DFT results

r²SCAN predicts that LiBi [P4/mmm] has a V/N of 23.9 Å³ per atom. r2SCAN+rVV10 predicts that CsUTe2F [P21/m, no. 11] has a V/N of 36.5 Å³ per atom. r²SCAN predicts that Y2AuSi2 [C2/m] has a V/N of 20.5 Å³ per atom. r²SCAN gives Ti5Ga3 [I4/mcm] a V/N of 16.2 Å³ per atom. In experiments on Ti5Ga3 (P63/mcm), the volume is 16.55 Å³/atom (diffraction). r²SCAN gives La3Mg2RuO9 [P21/c, no. 14] a V/N of 12.4 Å³ per atom. r²SCAN predicts that Mg3Ag6Ga [P21/m] has a V/N of 17.5 Å³ per atom. r2SCAN+rVV10 predicts that BaLaI5 [P21/m, no. 11] has a V/N of 44.1 Å³ per atom. r²SCAN predicts that Na2PbUS4 [P2/m, no. 10] has a V/N of 24.4 Å³ per atom. r²SCAN predicts that LaNiPdSnSb [P4/nmm] has a V/N of 21.5 Å³ per atom. r2SCAN+rVV10 gives C16H16Cl2O2Sn [Cc, no. 9] a V/N of 11.0 Å³ per atom. r²SCAN gives La4RuPt2 [Pbam] a V/N of 28.6 Å³ per atom. r²SCAN predicts that Mn2CoSi [Pmmm, no. 47] has a V/N of 11.8 Å³ per atom. r2SCAN+U predicts that Ba4CaCu2Fe4F28 [C2, no. 5] has a V/N of 13.9 Å³ per atom. r2SCAN+rVV10 predicts that C19H15N3OS [P21, no. 4] has a V/N of 10.2 Å³ per atom. r²SCAN predicts that Nb3VMo8 [Immm, no. 71] has a V/N of 16.0 Å³ per atom. r2SCAN+rVV10 predicts that TaNiS5 [Cmcm, no. 63] has a V/N of 18.5 Å³ per atom.